Relaxed structures from a DFT study of Cd on Si's site in HfSiO4 (I41/amd)

They can include metastable forms and reference structures, such as a clean host or a free molecule. Learned potentials proposed many of the starting structures, and made any amorphous part.

A periodic cell (CdHf42O168Si41, atomic moments summing to 1.8 μB), relaxed in r2SCAN:
252
Lattice="-13.1625 0 5.9708 -6.5812 -13.1625 0 3.2906 3.2906 14.927" pbc="T T T"
O -4.521 -8.215 0.316
Si -3.294 -4.938 0.746
O -6.607 -12.775 0.903
O -9.862 -12.724 1.828
O -3.307 -6.161 1.821
O -3.29 -3.724 1.828
Cd -6.191 -11.121 2.241
Si -6.583 -4.904 2.24
Hf -3.284 -1.642 2.24
O -5.394 -8.331 2.616
O -7.812 -8.224 2.645
O -5.358 -1.632 2.655
O -1.207 -1.63 2.653
O -11.974 -11.511 3.315
O -7.797 -4.923 3.32
O -5.365 -4.925 3.314
O -7.841 -11.545 3.578
Hf -9.909 -11.518 3.722
Si -6.596 -8.247 3.724
Hf -9.873 -4.935 3.735
Hf -3.293 -4.938 3.728
Si -6.575 -1.64 3.735
O -9.891 -9.444 4.136
O -9.874 -7.009 4.144
O -3.32 -7.026 4.134
O -9.869 -2.858 4.148
O -3.281 -2.863 4.141
O -3.305 -0.431 4.148
O -6.552 -9.465 4.808
O -13.169 -9.447 4.81
O -13.166 -7.019 4.813
O -6.567 -7.019 4.789
O -6.576 -2.86 4.808
O -6.585 -0.424 4.815
O -0.052 -0.492 4.9
Hf -13.177 -11.519 5.229
Si -9.876 -8.231 5.217
Hf -13.163 -4.95 5.229
Hf -6.585 -4.938 5.215
Si -9.876 -1.645 5.233
Si -3.291 -1.648 5.225
Hf -6.523 -11.573 5.323
O -17.696 -11.484 5.642
O -11.09 -11.512 5.63
O -11.091 -4.938 5.641
O -8.658 -4.936 5.635
O -4.51 -4.935 5.626
O -2.076 -4.941 5.626
O -15.25 -11.501 5.659
O -8.634 -11.518 5.679
O -15.253 -8.256 6.31
O -11.089 -8.23 6.303
O -8.654 -8.235 6.292
O -4.503 -8.236 6.315
O -11.089 -1.664 6.315
O -2.084 -1.661 6.317
O -8.655 -1.645 6.307
O -4.511 -1.647 6.3
Si -16.478 -11.531 6.726
Si -9.88 -11.513 6.718
Hf -13.164 -8.238 6.713
Hf -6.579 -8.238 6.71
Si -9.873 -4.936 6.717
Si -3.292 -4.933 6.703
Hf -13.161 -1.681 6.733
Hf -6.582 -1.65 6.716
O -13.153 -10.306 7.129
O -13.169 -6.174 7.129
O -6.589 -6.16 7.111
O -13.162 -3.746 7.141
O -6.588 -3.726 7.116
O -6.568 0.428 7.128
O -6.574 -10.296 7.167
O 0.019 0.417 7.182
O -16.56 -10.329 7.831
O -9.874 -10.297 7.798
O -9.872 -6.156 7.791
O -3.291 -6.147 7.78
O -9.875 -3.722 7.8
O -3.295 -3.715 7.782
O -9.872 0.415 7.803
O -3.293 0.434 7.795
Si -13.133 -11.522 8.209
Hf -16.461 -8.234 8.208
Hf -9.872 -8.225 8.206
Hf -3.288 -8.217 8.212
Si -13.166 -4.965 8.214
Si -6.591 -4.943 8.193
Hf -9.865 -1.646 8.222
Hf -3.287 -1.636 8.204
Si 0.023 1.65 8.242
O -14.389 -8.251 8.623
O -11.952 -8.236 8.619
O -7.8 -8.223 8.615
O -5.364 -8.221 8.623
O -7.788 -1.65 8.613
O -11.946 -1.616 8.643
O -5.361 -1.637 8.617
O -1.209 -1.649 8.625
O -14.341 -11.519 9.291
O -11.918 -11.516 9.287
O -14.386 -4.963 9.285
O -11.948 -4.963 9.288
O -7.804 -4.939 9.277
O -5.371 -4.938 9.262
O -1.201 1.646 9.306
O 1.245 1.654 9.308
O -18.358 -11.856 9.692
Hf -9.851 -11.508 9.703
Si -13.168 -8.24 9.7
Si -6.585 -8.223 9.697
Hf -9.875 -4.942 9.7
Hf -3.292 -4.909 9.663
Si -13.165 -1.643 9.723
Si -6.576 -1.639 9.697
Si 0.009 -1.641 9.703
Hf -16.372 -11.547 9.802
O -16.445 -9.457 10.131
O -9.87 -9.439 10.115
O -9.878 -7.011 10.11
O -3.288 -6.983 10.098
O -9.878 -2.877 10.124
O -3.293 -2.832 10.092
O -9.769 -0.458 10.143
O -3.282 -0.408 10.11
O -13.158 -9.453 10.784
O -6.588 -9.439 10.778
O -13.172 -7.022 10.775
O -6.593 -7.003 10.771
O -13.157 -2.893 10.766
O -6.585 -2.855 10.77
O -6.573 -0.425 10.781
O 0.01 -0.424 10.783
Si -16.457 -8.233 11.199
Si -9.881 -8.223 11.193
Si -3.293 -8.201 11.17
Hf -13.161 -4.949 11.19
Hf -6.588 -4.927 11.173
Si -9.852 -1.669 11.214
Si -3.286 -1.625 11.184
Hf -6.538 1.644 11.201
Hf 0.011 1.648 11.204
O -4.514 -4.856 11.549
O -2.067 -4.837 11.54
O -15.183 -11.524 11.646
O -11.09 -4.942 11.605
O -8.661 -4.939 11.602
O 2.084 1.636 11.621
O -4.487 1.657 11.611
O -2.061 1.656 11.611
O -17.623 -11.478 11.783
O -4.525 -8.2 12.23
O -15.235 -8.222 12.272
O -11.097 -8.225 12.271
O -8.667 -8.218 12.274
O -8.643 -1.67 12.3
O -11.076 -1.641 12.284
O -4.502 -1.621 12.265
O -2.07 -1.625 12.264
Si -3.286 -4.848 12.605
Hf -13.164 -8.23 12.688
Hf -6.605 -8.226 12.676
Si -9.875 -4.936 12.684
Hf -13.162 -1.666 12.699
Hf -6.575 -1.641 12.687
Hf 0.002 -1.644 12.686
Si -3.272 1.666 12.69
Si -9.786 1.651 12.767
O -13.143 -10.3 13.111
O -6.592 -10.31 13.089
O -13.155 -6.161 13.092
O -6.578 -6.141 13.089
O -13.154 -3.73 13.09
O -6.607 -3.709 13.074
O -6.558 0.431 13.111
O 0.005 0.425 13.105
O -3.252 -6.101 13.593
O -3.296 -3.663 13.725
O -16.356 -10.291 13.828
O -9.863 -10.284 13.77
O -9.879 -6.151 13.764
O -9.874 -3.722 13.768
O -9.792 0.424 13.824
O -3.277 0.45 13.767
Hf -3.351 -8.164 14.087
Hf -9.883 -8.215 14.182
Si -13.157 -4.944 14.169
Si -6.605 -4.916 14.16
Hf -9.86 -1.651 14.198
Hf -3.288 -1.599 14.174
Si -6.56 1.647 14.192
Si 0.004 1.645 14.18
O -5.43 -8.28 14.508
O -14.379 -8.219 14.593
O -11.951 -8.225 14.596
O -7.829 -8.217 14.607
O -11.934 -1.651 14.6
O -7.787 -1.649 14.603
O -5.357 -1.637 14.594
O -1.217 -1.636 14.59
O -14.377 -4.935 15.234
O -7.812 -4.942 15.25
O -5.394 -4.833 15.231
O -11.946 -4.936 15.255
O -7.767 1.645 15.284
O 1.218 1.627 15.261
O -5.344 1.651 15.268
O -1.21 1.658 15.264
Hf -3.321 -4.851 15.571
Si -13.166 -8.223 15.676
Si -6.581 -8.23 15.655
O -3.632 -6.837 15.685
Hf -9.876 -4.936 15.671
Si -6.571 -1.64 15.679
Hf -9.844 1.648 15.705
Hf -3.281 1.668 15.68
O -16.454 -9.431 16.09
O -9.892 -9.434 16.093
O -9.898 -7.002 16.091
O -9.867 -2.865 16.093
O -3.29 -2.82 16.082
O -9.867 -0.432 16.108
O -3.288 -0.397 16.09
O -13.168 -7.003 16.749
O -6.554 -7.01 16.735
O -13.163 -9.438 16.759
O -13.151 -2.855 16.754
O -6.584 -2.852 16.763
O -6.57 -0.424 16.759
Hf -13.16 -4.928 17.149
Si -9.903 -8.217 17.169
Hf -6.58 -4.93 17.154
Si -9.87 -1.652 17.176
Hf -6.567 1.65 17.175
O -11.089 -4.932 17.577
O -8.656 -4.94 17.576
O -8.646 1.636 17.589
O -4.502 1.657 17.587
O -15.239 -8.212 18.215
O -11.111 -8.221 18.257
O -11.085 -1.651 18.257
O -8.655 -1.652 18.257
Hf -13.184 -8.218 18.664
Si -9.873 -4.94 18.655
Si -9.864 1.635 18.669
O -13.176 -6.143 19.055
O -13.159 -3.714 19.071
O -6.591 2.869 19.087
O -9.871 2.884 19.703
O -9.865 0.426 19.755
Si -13.17 -4.936 20.143
O -11.946 -1.653 20.57

A periodic cell (CdHf42O168Si41, charge +2), relaxed in r2SCAN with forces of up to 0.19 eV/Å left:
252
Lattice="-13.1625 0 5.9708 -6.5812 -13.1625 0 3.2906 3.2906 14.927" pbc="T T T"
O -4.543 -8.275 0.367
Si -3.284 -4.931 0.747
O -7.072 -10.478 0.985
O -9.947 -12.744 1.828
O -3.292 -6.154 1.828
O -3.272 -3.721 1.831
O -7.502 -11.774 1.928
Cd -5.369 -10.393 2.169
Hf -3.306 -1.647 2.241
Si -6.576 -4.881 2.254
O -7.803 -8.201 2.623
O -5.39 -8.212 2.646
O -1.185 -1.598 2.614
O -5.365 -1.646 2.66
O -7.822 -11.458 3.209
O -11.981 -11.513 3.332
O -7.791 -4.922 3.325
O -5.353 -4.929 3.318
Hf -9.955 -11.52 3.713
Si -6.627 -8.202 3.748
Hf -9.866 -4.944 3.741
Hf -3.284 -4.928 3.748
Si -6.579 -1.646 3.742
O -9.878 -9.449 4.115
O -9.87 -7.022 4.142
O -3.275 -7.029 4.138
O -3.266 -2.858 4.136
O -3.278 -0.432 4.136
O -9.871 -2.865 4.16
O -13.176 -9.473 4.819
O -6.56 -9.475 4.752
O -13.159 -7.052 4.815
O -6.59 -7.005 4.819
O -6.574 -2.865 4.818
O -6.576 -0.431 4.82
O -0.048 -0.459 4.851
Hf -6.437 -11.569 5.234
Hf -13.16 -11.541 5.242
Si -9.861 -8.244 5.214
Hf -13.157 -5.005 5.209
Hf -6.577 -4.93 5.241
Si -9.874 -1.655 5.246
Si -3.275 -1.645 5.225
O -8.61 -11.521 5.531
O -15.267 -11.566 5.604
O -11.063 -11.522 5.631
O -11.091 -4.955 5.648
O -8.653 -4.946 5.639
O -4.497 -4.937 5.631
O -2.071 -4.936 5.631
O -17.795 -11.55 5.826
O -11.075 -8.259 6.295
O -15.248 -8.222 6.319
O -8.634 -8.25 6.281
O -4.501 -8.249 6.301
O -11.095 -1.668 6.329
O -8.654 -1.662 6.32
O -2.064 -1.669 6.308
O -4.497 -1.647 6.297
Si -16.42 -11.597 6.729
Si -9.794 -11.528 6.667
Hf -13.137 -8.27 6.708
Hf -6.566 -8.242 6.729
Si -9.868 -4.957 6.72
Si -3.283 -4.938 6.716
Hf -6.567 -1.66 6.725
Hf -13.151 -1.851 6.758
O -13.17 -10.33 7.134
O -6.534 -10.309 7.134
O -13.156 -6.211 7.127
O -6.569 -6.165 7.133
O -13.159 -3.801 7.143
O -6.572 -3.734 7.132
O -6.575 0.416 7.132
O 0.051 0.416 7.147
O -16.361 -10.314 7.766
O -9.8 -10.318 7.76
O -9.859 -6.18 7.79
O -3.283 -6.157 7.787
O -9.876 -3.742 7.802
O -3.287 -3.723 7.798
O -9.805 0.389 7.835
O -3.219 0.421 7.755
Si -13.128 -11.541 8.225
Hf -9.848 -8.252 8.199
Hf -16.35 -8.17 8.223
Hf -3.274 -8.228 8.205
Si -13.157 -5.026 8.23
Si -6.574 -4.95 8.214
Hf -9.837 -1.678 8.234
Hf -3.271 -1.647 8.202
Si 0.056 1.64 8.22
O -11.923 -8.265 8.616
O -14.343 -8.243 8.63
O -7.777 -8.24 8.613
O -5.346 -8.234 8.629
O -7.773 -1.672 8.628
O -1.198 -1.658 8.629
O -11.953 -1.616 8.603
O -5.345 -1.644 8.621
O -14.32 -11.543 9.327
O -11.89 -11.534 9.274
O -14.38 -4.982 9.288
O -11.938 -4.986 9.289
O -7.793 -4.949 9.29
O -5.359 -4.944 9.293
O -1.169 1.635 9.291
O 1.264 1.641 9.316
O -18.36 -11.806 9.577
Si -13.121 -8.251 9.714
Si -6.567 -8.235 9.702
Hf -9.863 -4.974 9.705
Hf -3.29 -4.925 9.692
Si -6.556 -1.656 9.709
Si 0.015 -1.657 9.714
Si -13.155 -1.633 9.71
Hf -3.241 1.635 9.674
Hf -16.361 -11.627 9.876
O -16.46 -9.466 10.1
O -9.858 -9.463 10.099
O -9.87 -7.035 10.107
O -3.266 -6.994 10.102
O -9.879 -2.909 10.125
O -3.283 -2.86 10.121
O -3.271 -0.428 10.101
O -9.781 -0.504 10.162
O -13.15 -2.883 10.748
O -13.138 -9.465 10.79
O -6.574 -9.45 10.785
O -13.146 -7.029 10.783
O -6.586 -7.019 10.781
O -6.562 -2.873 10.785
O -6.559 -0.443 10.796
O 0.025 -0.443 10.797
Si -16.45 -8.254 11.191
Si -9.882 -8.25 11.184
Si -3.273 -8.207 11.164
Hf -13.154 -4.951 11.203
Hf -6.582 -4.945 11.193
Si -9.848 -1.718 11.232
Si -3.28 -1.636 11.19
Hf -6.514 1.629 11.214
Hf 0.023 1.632 11.205
O -11.087 -4.956 11.608
O -8.654 -4.957 11.612
O -4.51 -4.936 11.616
O -2.075 -4.931 11.622
O -4.472 1.646 11.603
O -2.045 1.642 11.6
O -15.165 -11.554 11.678
O 2.092 1.694 11.684
O -17.582 -11.525 11.769
O -4.503 -8.2 12.238
O -15.232 -8.254 12.267
O -11.092 -8.246 12.27
O -8.67 -8.241 12.266
O -11.077 -1.666 12.29
O -8.639 -1.702 12.311
O -4.494 -1.627 12.276
O -2.068 -1.632 12.278
Hf -6.628 -8.252 12.669
Hf -13.16 -8.242 12.696
Si -9.874 -4.95 12.688
Si -3.295 -4.905 12.683
Hf -13.155 -1.664 12.703
Hf -6.572 -1.653 12.699
Hf 0.004 -1.663 12.696
Si -3.258 1.663 12.679
Si -9.771 1.628 12.797
O -13.14 -10.313 13.124
O -6.601 -10.327 13.092
O -13.167 -6.164 13.102
O -6.581 -6.171 13.111
O -13.159 -3.735 13.096
O -6.595 -3.727 13.091
O -6.549 0.416 13.128
O 0.02 0.405 13.117
O -16.358 -10.305 13.841
O -9.852 -10.293 13.767
O -9.88 -6.164 13.768
O -3.298 -6.107 13.799
O -9.877 -3.738 13.775
O -3.305 -3.684 13.769
O -3.269 0.451 13.765
O -9.786 0.404 13.85
Hf -3.37 -8.179 14.023
Hf -9.881 -8.226 14.178
Si -13.168 -4.947 14.181
Si -6.617 -4.939 14.167
Hf -9.857 -1.665 14.211
Hf -3.286 -1.579 14.16
Si -6.561 1.635 14.206
Si 0.012 1.63 14.184
O -5.415 -8.361 14.51
O -14.373 -8.228 14.596
O -11.943 -8.233 14.601
O -7.819 -8.228 14.581
O -11.928 -1.662 14.612
O -7.784 -1.659 14.613
O -5.348 -1.649 14.606
O -1.216 -1.647 14.604
O -5.395 -4.89 15.244
O -14.381 -4.938 15.266
O -11.956 -4.945 15.266
O -7.818 -4.941 15.261
O -7.766 1.633 15.31
O -5.343 1.644 15.281
O -1.201 1.634 15.269
O 1.236 1.638 15.269
Si -6.592 -8.255 15.65
Hf -3.381 -4.761 15.633
Si -13.161 -8.232 15.675
Hf -9.893 -4.947 15.668
Si -6.568 -1.648 15.686
Hf -9.838 1.643 15.74
Hf -3.283 1.671 15.675
O -16.43 -9.438 16.102
O -9.876 -9.441 16.092
O -9.886 -7.009 16.09
O -9.867 -2.876 16.098
O -3.29 -2.808 16.089
O -9.862 -0.43 16.143
O -3.282 -0.395 16.088
O -6.595 -7.02 16.714
O -13.162 -9.441 16.77
O -13.166 -7.02 16.764
O -13.159 -2.872 16.77
O -6.573 -2.868 16.764
O -6.574 -0.436 16.773
Si -9.894 -8.224 17.162
Hf -13.173 -4.941 17.17
Hf -6.62 -4.943 17.158
Si -9.866 -1.667 17.185
Hf -6.573 1.637 17.189
O -11.109 -4.959 17.591
O -8.672 -4.959 17.581
O -4.509 1.655 17.598
O -8.648 1.694 17.658
O -11.104 -8.233 18.244
O -15.245 -8.207 18.26
O -11.079 -1.686 18.269
O -8.652 -1.679 18.268
Hf -13.142 -8.241 18.64
Si -9.888 -4.972 18.658
Si -9.862 1.678 18.743
O -13.192 -6.191 19.106
O -13.189 -3.746 19.097
O -6.601 2.869 19.108
O -9.862 0.41 19.773
O -9.871 2.869 19.909
Si -13.19 -4.965 20.173
O -11.934 -1.664 20.577

A periodic cell (CdHf42O168Si41, charge +4, atomic moments summing to 1.7 μB), relaxed in r2SCAN with forces of up to 0.14 eV/Å left:
252
Lattice="-13.1625 0 5.9708 -6.5812 -13.1625 0 3.2906 3.2906 14.927" pbc="T T T"
O -4.518 -8.252 0.342
Si -3.286 -4.937 0.753
O -6.481 -10.45 1.046
O -9.797 -12.714 1.812
O -3.295 -6.162 1.824
O -3.291 -3.735 1.856
Si -6.584 -4.927 2.254
Hf -3.338 -1.663 2.256
O -7.787 -8.33 2.644
O -5.367 -8.291 2.654
O -5.374 -1.636 2.668
O -1.199 -1.619 2.673
O -7.949 -11.116 2.784
O -12.001 -11.552 3.32
O -7.801 -4.938 3.332
O -5.37 -4.948 3.332
O -6.934 -11.708 3.39
Hf -10.022 -11.495 3.71
Si -6.578 -8.304 3.747
Hf -9.87 -4.94 3.737
Hf -3.303 -4.937 3.747
Si -6.594 -1.66 3.744
O -9.894 -9.457 4.141
O -9.867 -7.023 4.138
O -3.304 -7.024 4.136
O -3.276 -2.844 4.139
O -3.267 -0.408 4.131
O -9.896 -2.855 4.171
O -13.166 -9.492 4.8
O -6.551 -9.532 4.83
O -13.173 -7.066 4.801
O -6.595 -7.066 4.805
O -6.588 -2.876 4.82
O -6.598 -0.444 4.822
O 0.034 -0.409 4.895
Hf -13.173 -11.552 5.228
Si -9.87 -8.236 5.223
Hf -13.166 -5.063 5.195
Hf -6.589 -4.961 5.219
Si -3.269 -1.629 5.224
Si -9.913 -1.641 5.251
Hf -6.588 -11.523 5.516
O -15.241 -11.508 5.638
O -11.092 -11.529 5.63
O -8.655 -11.518 5.55
O -11.11 -4.968 5.643
O -8.669 -4.944 5.641
O -4.512 -4.929 5.63
O -2.078 -4.923 5.629
O -17.736 -11.471 5.722
O -15.249 -8.279 6.314
O -8.646 -8.251 6.294
O -11.087 -8.249 6.301
O -4.52 -8.228 6.301
O -8.689 -1.631 6.337
O -4.492 -1.632 6.294
O -2.043 -1.64 6.295
O -11.136 -1.668 6.355
Si -9.849 -11.525 6.69
Si -16.423 -11.442 6.701
Hf -13.158 -8.309 6.711
Hf -6.586 -8.199 6.741
Si -9.886 -4.967 6.717
Si -3.294 -4.924 6.709
Hf -6.556 -1.678 6.707
Hf -13.229 -2.028 6.85
O -13.139 -10.354 7.126
O -13.174 -6.288 7.132
O -6.587 -6.155 7.122
O -6.593 -3.728 7.126
O -6.564 0.393 7.129
O -6.568 -10.309 7.226
O -13.131 -3.924 7.182
O 0.027 0.428 7.237
Cd -18.757 -12.402 7.787
O -9.822 -10.314 7.771
O -9.873 -6.174 7.8
O -3.295 -6.146 7.773
O -9.912 -3.74 7.8
O -3.288 -3.708 7.791
O -3.231 0.425 7.766
O -9.967 0.474 7.811
O -16.461 -10.316 7.868
Si -13.062 -11.562 8.199
Hf -16.447 -8.194 8.219
Hf -9.871 -8.244 8.208
Hf -3.296 -8.21 8.181
Si -6.587 -4.94 8.21
Hf -9.796 -1.726 8.221
Hf -3.275 -1.642 8.213
Si -13.161 -5.144 8.264
Si 0.029 1.644 8.324
O -14.384 -8.291 8.634
O -11.946 -8.285 8.625
O -7.796 -8.231 8.623
O -5.368 -8.229 8.63
O -1.198 -1.658 8.633
O -7.784 -1.642 8.629
O -5.354 -1.649 8.611
O -11.992 -1.454 8.625
O -14.282 -11.552 9.288
O -11.875 -11.542 9.286
O -14.386 -5.026 9.305
O -11.942 -5.041 9.313
O -7.809 -4.934 9.282
O -5.371 -4.939 9.282
O -1.195 1.643 9.357
O 1.249 1.655 9.367
Si -13.159 -8.277 9.708
Si -6.585 -8.231 9.712
Hf -9.866 -4.975 9.723
Hf -3.295 -4.909 9.677
Si -6.553 -1.646 9.707
Si 0.014 -1.648 9.723
Hf -3.246 1.645 9.71
Hf -16.182 -11.484 9.756
Si -13.181 -1.612 9.782
O -16.445 -9.463 10.138
O -9.864 -9.456 10.111
O -9.874 -7.026 10.116
O -3.306 -6.988 10.061
O -9.904 -2.844 10.093
O -3.287 -2.84 10.111
O -9.86 -0.407 10.097
O -3.27 -0.414 10.108
O -13.158 -9.489 10.79
O -6.584 -9.442 10.807
O -13.166 -7.053 10.783
O -6.601 -7.008 10.783
O -13.13 -2.879 10.763
O -6.577 -2.859 10.781
O -6.56 -0.423 10.777
O 0.023 -0.427 10.797
Si -3.29 -8.195 11.126
Si -16.46 -8.225 11.202
Si -9.882 -8.242 11.193
Hf -13.162 -4.982 11.21
Hf -6.583 -4.93 11.189
Si -9.872 -1.633 11.193
Si -3.283 -1.625 11.194
Hf -6.484 1.627 11.242
Hf 0.013 1.643 11.257
O -17.641 -11.532 11.483
O -15.196 -11.517 11.62
O -11.087 -4.939 11.611
O -8.66 -4.925 11.6
O -4.508 -4.885 11.591
O -2.071 -4.884 11.592
O -4.463 1.645 11.619
O -2.04 1.667 11.646
O 2.09 1.659 11.673
O -4.515 -8.184 12.213
O -15.242 -8.231 12.273
O -11.094 -8.241 12.274
O -8.667 -8.235 12.274
O -11.087 -1.64 12.272
O -8.651 -1.637 12.261
O -4.5 -1.616 12.275
O -2.068 -1.623 12.277
Si -16.462 -11.521 12.66
Hf -13.163 -8.244 12.688
Hf -6.629 -8.212 12.675
Si -9.87 -4.933 12.689
Si -3.29 -4.814 12.652
Hf -13.145 -1.698 12.746
Hf -6.569 -1.653 12.691
Hf -0.008 -1.657 12.697
Si -3.259 1.663 12.71
O -13.136 -10.315 13.11
O -13.164 -6.167 13.094
O -6.593 -6.142 13.087
O -13.16 -3.74 13.095
O -6.567 -3.713 13.103
O -6.554 0.426 13.105
O -0.009 0.424 13.118
O -6.503 -10.295 13.165
O -16.494 -10.306 13.732
O -3.299 -6.026 13.744
O -9.905 0.431 13.739
O -9.87 -10.29 13.786
O -9.864 -6.149 13.767
O -9.871 -3.714 13.765
O -3.286 -3.648 13.775
O -3.275 0.451 13.789
Hf -3.359 -8 13.971
Hf -9.886 -8.222 14.175
Si -13.162 -4.955 14.181
Si -6.579 -4.932 14.177
Hf -9.858 -1.655 14.179
Hf -3.289 -1.601 14.187
Si -6.57 1.636 14.191
Si 0.004 1.622 14.213
O -7.801 -8.258 14.579
O -14.388 -8.24 14.585
O -11.953 -8.239 14.59
O -5.365 -8.089 14.576
O -11.935 -1.663 14.604
O -7.794 -1.633 14.594
O -5.358 -1.636 14.603
O -1.209 -1.637 14.602
O 3.078 3.212 14.933
O -5.358 -4.957 15.263
O -14.379 -4.943 15.255
O -11.946 -4.939 15.256
O -7.794 -4.916 15.257
O 1.202 1.488 15.317
O -7.798 1.638 15.254
O -5.366 1.638 15.281
O -1.214 1.668 15.288
Si -13.172 -8.235 15.661
Si -6.588 -8.196 15.653
Hf -9.874 -4.935 15.664
Hf -3.293 -4.872 15.685
Si -6.579 -1.64 15.676
Hf -9.85 1.646 15.655
Hf -3.299 1.651 15.679
O -16.431 -9.447 16.076
O -9.893 -9.45 16.089
O -9.885 -7.013 16.083
O -9.869 -2.861 16.086
O -3.293 -2.863 16.112
O -9.872 -0.418 16.092
O -3.286 -0.422 16.103
O -13.153 -7.017 16.741
O -6.717 -7.001 16.747
O -13.183 -9.445 16.759
O -13.152 -2.862 16.771
O -6.577 -2.859 16.756
O -6.585 -0.43 16.769
Si -9.92 -8.231 17.148
Hf -13.164 -4.933 17.155
Hf -6.604 -4.923 17.159
Si -9.874 -1.646 17.16
Hf -6.559 1.633 17.173
O -11.1 -4.963 17.574
O -8.663 -4.953 17.573
O -8.634 1.616 17.584
O -4.516 1.642 17.596
O -11.116 -8.24 18.245
O -15.241 -8.1 18.188
O -11.079 -1.65 18.262
O -8.667 -1.646 18.259
Hf -13.159 -8.222 18.604
Si -9.882 -4.987 18.642
Si -9.833 1.568 18.644
O -13.187 -6.175 19.077
O -13.159 -3.729 19.087
O -6.617 2.883 19.111
O -9.51 3.013 19.547
O -9.888 0.46 19.81
Si -13.171 -4.952 20.153
O -11.926 -1.653 20.586
